{"formula": "double perovskite Ba₂ScNbO₆", "xc": "r²SCAN, harmonic", "lowest zone-center optical phonon frequency from r2SCAN (imaginary modes shown as negative) [cm^-1]": 109, "r2SCAN wavenumber of the highest optical mode at Γ excluding the non-analytical term [cm^-1]": 794, "r2SCAN frequency of the softest cell-doubling mode (imaginary shown as negative) [cm^-1]": 89, "phonon ω_min (r2SCAN, negative if imaginary, else 0) [cm^-1]": 0, "highest r2SCAN phonon frequency [cm^-1]": 794, "avg. phonon freq. (DFT, r2SCAN) [cm^-1]": 300}
{"formula": "Ca2GeS3", "sg": "P-3m1", "xc": "r²SCAN+rVV10, harmonic", "lowest zone-center optical phonon frequency from r2SCAN (imaginary modes shown as negative) [cm^-1]": -37, "r2SCAN wavenumber of the highest optical mode at Γ excluding the non-analytical term [cm^-1]": 316, "r2SCAN frequency of the softest cell-doubling mode (imaginary shown as negative) [cm^-1]": -56, "phonon ω_min (r2SCAN, negative if imaginary, else 0) [cm^-1]": -57, "highest r2SCAN phonon frequency [cm^-1]": 349}
{"formula": "monoclinic Br1 H2 Sc1", "sg": "P2₁/c", "xc": "r²SCAN+rVV10, harmonic", "lowest zone-center optical phonon frequency from r2SCAN (imaginary modes shown as negative) [cm^-1]": 53, "r2SCAN wavenumber of the highest optical mode at Γ excluding the non-analytical term [cm^-1]": 1473, "r2SCAN frequency of the softest cell-doubling mode (imaginary shown as negative) [cm^-1]": 17, "phonon ω_min (r2SCAN, negative if imaginary, else 0) [cm^-1]": 0, "highest r2SCAN phonon frequency [cm^-1]": 1473, "avg. phonon freq. (DFT, r2SCAN) [cm^-1]": 645}
{"formula": "monoclinic C12 Cs1 N12 O12 Rb11", "sg": "C2", "xc": "r²SCAN, harmonic", "lowest zone-center optical phonon frequency from r2SCAN (imaginary modes shown as negative) [cm^-1]": 46, "r2SCAN wavenumber of the highest optical mode at Γ excluding the non-analytical term [cm^-1]": 2224, "r2SCAN frequency of the softest cell-doubling mode (imaginary shown as negative) [cm^-1]": 29, "phonon ω_min (r2SCAN, negative if imaginary, else 0) [cm^-1]": 0, "highest r2SCAN phonon frequency [cm^-1]": 2245, "avg. phonon freq. (DFT, r2SCAN) [cm^-1]": 470}
{"formula": "trigonal C2 N4 O6 Te1 Y6", "sg": "P3̄m1", "xc": "r²SCAN, harmonic", "lowest zone-center optical phonon frequency from r2SCAN (imaginary modes shown as negative) [cm^-1]": 17, "r2SCAN wavenumber of the highest optical mode at Γ excluding the non-analytical term [cm^-1]": 2217, "r2SCAN frequency of the softest cell-doubling mode (imaginary shown as negative) [cm^-1]": 9, "phonon ω_min (r2SCAN, negative if imaginary, else 0) [cm^-1]": 0, "highest r2SCAN phonon frequency [cm^-1]": 2217, "avg. phonon freq. (DFT, r2SCAN) [cm^-1]": 404}
{"formula": "rock-salt cadmium selenide", "xc": "r²SCAN, harmonic", "lowest zone-center optical phonon frequency from r2SCAN (imaginary modes shown as negative) [cm^-1]": 91, "r2SCAN wavenumber of the highest optical mode at Γ excluding the non-analytical term [cm^-1]": 91, "r2SCAN frequency of the softest cell-doubling mode (imaginary shown as negative) [cm^-1]": -48, "phonon ω_min (r2SCAN, negative if imaginary, else 0) [cm^-1]": -48, "highest r2SCAN phonon frequency [cm^-1]": 166, "expt.": "CdSe (wurtzite, P63mc): zone-centre TO phonon 166 cm⁻¹ (A1 (E parallel to c))"}
{"formula": "orthorhombic copper germanium sulfide (Cu₂GeS₃)", "sg": "Imm2", "xc": "r²SCAN, harmonic", "lowest zone-center optical phonon frequency from r2SCAN (imaginary modes shown as negative) [cm^-1]": 69, "r2SCAN wavenumber of the highest optical mode at Γ excluding the non-analytical term [cm^-1]": 397, "r2SCAN frequency of the softest cell-doubling mode (imaginary shown as negative) [cm^-1]": 55, "highest r2SCAN phonon frequency [cm^-1]": 408, "avg. phonon freq. (DFT, r2SCAN) [cm^-1]": 206, "r2SCAN first phonon gap ω_top/ω_bottom (no gap = 1)": 1.29}
{"formula": "triclinic Ca2 O10 Pb1 Si2 Sn1", "sg": "P1̄", "xc": "r²SCAN, harmonic", "lowest zone-center optical phonon frequency from r2SCAN (imaginary modes shown as negative) [cm^-1]": 100, "r2SCAN wavenumber of the highest optical mode at Γ excluding the non-analytical term [cm^-1]": 937, "r2SCAN frequency of the softest cell-doubling mode (imaginary shown as negative) [cm^-1]": 46, "phonon ω_min (r2SCAN, negative if imaginary, else 0) [cm^-1]": 0, "highest r2SCAN phonon frequency [cm^-1]": 1014, "avg. phonon freq. (DFT, r2SCAN) [cm^-1]": 413}
{"formula": "monoclinic Bi2 Mo1 O6", "sg": "P2₁", "xc": "r²SCAN+rVV10, harmonic", "lowest zone-center optical phonon frequency from r2SCAN (imaginary modes shown as negative) [cm^-1]": 42, "r2SCAN wavenumber of the highest optical mode at Γ excluding the non-analytical term [cm^-1]": 904, "r2SCAN frequency of the softest cell-doubling mode (imaginary shown as negative) [cm^-1]": 22, "phonon ω_min (r2SCAN, negative if imaginary, else 0) [cm^-1]": 0, "highest r2SCAN phonon frequency [cm^-1]": 914, "avg. phonon freq. (DFT, r2SCAN) [cm^-1]": 315, "expt.": "Bi2 Mo1 O6 (gamma, Pca21): highest zone-centre phonon 853 cm⁻¹ (powder, Raman)"}
{"formula": "orthorhombic As1 Cu2 Li4 P1", "sg": "Pmn2₁", "xc": "r²SCAN, harmonic", "lowest zone-center optical phonon frequency from r2SCAN (imaginary modes shown as negative) [cm^-1]": 60, "r2SCAN wavenumber of the highest optical mode at Γ excluding the non-analytical term [cm^-1]": 439, "r2SCAN frequency of the softest cell-doubling mode (imaginary shown as negative) [cm^-1]": 34, "phonon ω_min (r2SCAN, negative if imaginary, else 0) [cm^-1]": 0, "highest r2SCAN phonon frequency [cm^-1]": 439, "avg. phonon freq. (DFT, r2SCAN) [cm^-1]": 230}
{"formula": "tetragonal Ni1 Pb15 S32", "sg": "I4", "xc": "r²SCAN, harmonic", "lowest zone-center optical phonon frequency from r2SCAN (imaginary modes shown as negative) [cm^-1]": 19, "r2SCAN wavenumber of the highest optical mode at Γ excluding the non-analytical term [cm^-1]": 495, "r2SCAN frequency of the softest cell-doubling mode (imaginary shown as negative) [cm^-1]": 21, "phonon ω_min (r2SCAN, negative if imaginary, else 0) [cm^-1]": 0, "highest r2SCAN phonon frequency [cm^-1]": 495, "avg. phonon freq. (DFT, r2SCAN) [cm^-1]": 162}
{"formula": "Sc3Hf2Si3", "sg": "P63/mcm", "xc": "r²SCAN, harmonic", "lowest zone-center optical phonon frequency from r2SCAN (imaginary modes shown as negative) [cm^-1]": -24, "r2SCAN wavenumber of the highest optical mode at Γ excluding the non-analytical term [cm^-1]": 361, "r2SCAN frequency of the softest cell-doubling mode (imaginary shown as negative) [cm^-1]": -40, "phonon ω_min (r2SCAN, negative if imaginary, else 0) [cm^-1]": -40, "highest r2SCAN phonon frequency [cm^-1]": 361}
{"formula": "WGaB", "sg": "Cmcm", "xc": "r²SCAN, harmonic", "lowest zone-center optical phonon frequency from r2SCAN (imaginary modes shown as negative) [cm^-1]": 132, "r2SCAN wavenumber of the highest optical mode at Γ excluding the non-analytical term [cm^-1]": 756, "r2SCAN frequency of the softest cell-doubling mode (imaginary shown as negative) [cm^-1]": 80, "phonon ω_min (r2SCAN, negative if imaginary, else 0) [cm^-1]": 0, "highest r2SCAN phonon frequency [cm^-1]": 765, "avg. phonon freq. (DFT, r2SCAN) [cm^-1]": 302}
{"formula": "perovskite strontium stannate", "sg": "Pnma", "xc": "r²SCAN, harmonic", "lowest zone-center optical phonon frequency from r2SCAN (imaginary modes shown as negative) [cm^-1]": 96, "r2SCAN wavenumber of the highest optical mode at Γ excluding the non-analytical term [cm^-1]": 751, "r2SCAN frequency of the softest cell-doubling mode (imaginary shown as negative) [cm^-1]": 70, "phonon ω_min (r2SCAN, negative if imaginary, else 0) [cm^-1]": 0, "highest r2SCAN phonon frequency [cm^-1]": 751, "avg. phonon freq. (DFT, r2SCAN) [cm^-1]": 311}
{"formula": "rhombohedral LAO", "sg": "R3̄c", "xc": "r²SCAN, harmonic", "lowest zone-center optical phonon frequency from r2SCAN (imaginary modes shown as negative) [cm^-1]": 33, "r2SCAN wavenumber of the highest optical mode at Γ excluding the non-analytical term [cm^-1]": 767, "r2SCAN frequency of the softest cell-doubling mode (imaginary shown as negative) [cm^-1]": 88, "phonon ω_min (r2SCAN, negative if imaginary, else 0) [cm^-1]": 0, "highest r2SCAN phonon frequency [cm^-1]": 767, "avg. phonon freq. (DFT, r2SCAN) [cm^-1]": 374}
{"formula": "tetragonal Be3 Li1 Na1 O4", "sg": "I4/m", "xc": "r²SCAN, harmonic", "lowest zone-center optical phonon frequency from r2SCAN (imaginary modes shown as negative) [cm^-1]": 117, "r2SCAN wavenumber of the highest optical mode at Γ excluding the non-analytical term [cm^-1]": 930, "r2SCAN frequency of the softest cell-doubling mode (imaginary shown as negative) [cm^-1]": 102, "phonon ω_min (r2SCAN, negative if imaginary, else 0) [cm^-1]": 0, "highest r2SCAN phonon frequency [cm^-1]": 1014, "avg. phonon freq. (DFT, r2SCAN) [cm^-1]": 520}
{"formula": "Ni8Ir18Sn", "sg": "Immm", "xc": "r²SCAN, harmonic", "lowest zone-center optical phonon frequency from r2SCAN (imaginary modes shown as negative) [cm^-1]": 82, "r2SCAN wavenumber of the highest optical mode at Γ excluding the non-analytical term [cm^-1]": 243, "r2SCAN frequency of the softest cell-doubling mode (imaginary shown as negative) [cm^-1]": 60, "phonon ω_min (r2SCAN, negative if imaginary, else 0) [cm^-1]": 0, "highest r2SCAN phonon frequency [cm^-1]": 243, "avg. phonon freq. (DFT, r2SCAN) [cm^-1]": 156}
{"formula": "LiCa3AlAs2S2", "sg": "R3m", "xc": "r²SCAN+rVV10, harmonic", "lowest zone-center optical phonon frequency from r2SCAN (imaginary modes shown as negative) [cm^-1]": 83, "r2SCAN wavenumber of the highest optical mode at Γ excluding the non-analytical term [cm^-1]": 440, "r2SCAN frequency of the softest cell-doubling mode (imaginary shown as negative) [cm^-1]": 43, "phonon ω_min (r2SCAN, negative if imaginary, else 0) [cm^-1]": 0, "highest r2SCAN phonon frequency [cm^-1]": 464, "avg. phonon freq. (DFT, r2SCAN) [cm^-1]": 217}
{"formula": "tetragonal Ba2 Ni7 S2 Sb8 Sc8", "sg": "P4̄m2", "xc": "r²SCAN, harmonic", "lowest zone-center optical phonon frequency from r2SCAN (imaginary modes shown as negative) [cm^-1]": 27, "r2SCAN wavenumber of the highest optical mode at Γ excluding the non-analytical term [cm^-1]": 264, "r2SCAN frequency of the softest cell-doubling mode (imaginary shown as negative) [cm^-1]": 11, "phonon ω_min (r2SCAN, negative if imaginary, else 0) [cm^-1]": 0, "highest r2SCAN phonon frequency [cm^-1]": 267, "avg. phonon freq. (DFT, r2SCAN) [cm^-1]": 171}
{"formula": "rhombohedral N2 Nb1 Ti1", "sg": "R3̄m", "xc": "r²SCAN, harmonic", "lowest zone-center optical phonon frequency from r2SCAN (imaginary modes shown as negative) [cm^-1]": 126, "r2SCAN wavenumber of the highest optical mode at Γ excluding the non-analytical term [cm^-1]": 548, "r2SCAN frequency of the softest cell-doubling mode (imaginary shown as negative) [cm^-1]": -201, "phonon ω_min (r2SCAN, negative if imaginary, else 0) [cm^-1]": -201, "highest r2SCAN phonon frequency [cm^-1]": 583}
{"formula": "OsAsP", "sg": "Pmn21", "xc": "r²SCAN, harmonic", "lowest zone-center optical phonon frequency from r2SCAN (imaginary modes shown as negative) [cm^-1]": 147, "r2SCAN wavenumber of the highest optical mode at Γ excluding the non-analytical term [cm^-1]": 477, "r2SCAN frequency of the softest cell-doubling mode (imaginary shown as negative) [cm^-1]": 87, "phonon ω_min (r2SCAN, negative if imaginary, else 0) [cm^-1]": 0, "highest r2SCAN phonon frequency [cm^-1]": 489, "avg. phonon freq. (DFT, r2SCAN) [cm^-1]": 252}
{"formula": "cubic Ba3 Pb1 Se4", "sg": "Pm3̄m", "xc": "r²SCAN+rVV10, harmonic", "lowest zone-center optical phonon frequency from r2SCAN (imaginary modes shown as negative) [cm^-1]": -78, "r2SCAN wavenumber of the highest optical mode at Γ excluding the non-analytical term [cm^-1]": 139, "r2SCAN frequency of the softest cell-doubling mode (imaginary shown as negative) [cm^-1]": -79, "phonon ω_min (r2SCAN, negative if imaginary, else 0) [cm^-1]": -79, "highest r2SCAN phonon frequency [cm^-1]": 171}
{"formula": "cubic Al5 Ru8 Ta3", "sg": "Pm3̄m", "xc": "r²SCAN, harmonic", "lowest zone-center optical phonon frequency from r2SCAN (imaginary modes shown as negative) [cm^-1]": 128, "r2SCAN wavenumber of the highest optical mode at Γ excluding the non-analytical term [cm^-1]": 355, "r2SCAN frequency of the softest cell-doubling mode (imaginary shown as negative) [cm^-1]": 85, "phonon ω_min (r2SCAN, negative if imaginary, else 0) [cm^-1]": 0, "highest r2SCAN phonon frequency [cm^-1]": 355, "avg. phonon freq. (DFT, r2SCAN) [cm^-1]": 222}
{"formula": "Ba2HgTe2", "sg": "P4/nmm", "xc": "r²SCAN+rVV10, harmonic", "lowest zone-center optical phonon frequency from r2SCAN (imaginary modes shown as negative) [cm^-1]": 21, "r2SCAN wavenumber of the highest optical mode at Γ excluding the non-analytical term [cm^-1]": 114, "r2SCAN frequency of the softest cell-doubling mode (imaginary shown as negative) [cm^-1]": 9, "phonon ω_min (r2SCAN, negative if imaginary, else 0) [cm^-1]": 0, "highest r2SCAN phonon frequency [cm^-1]": 138, "avg. phonon freq. (DFT, r2SCAN) [cm^-1]": 71}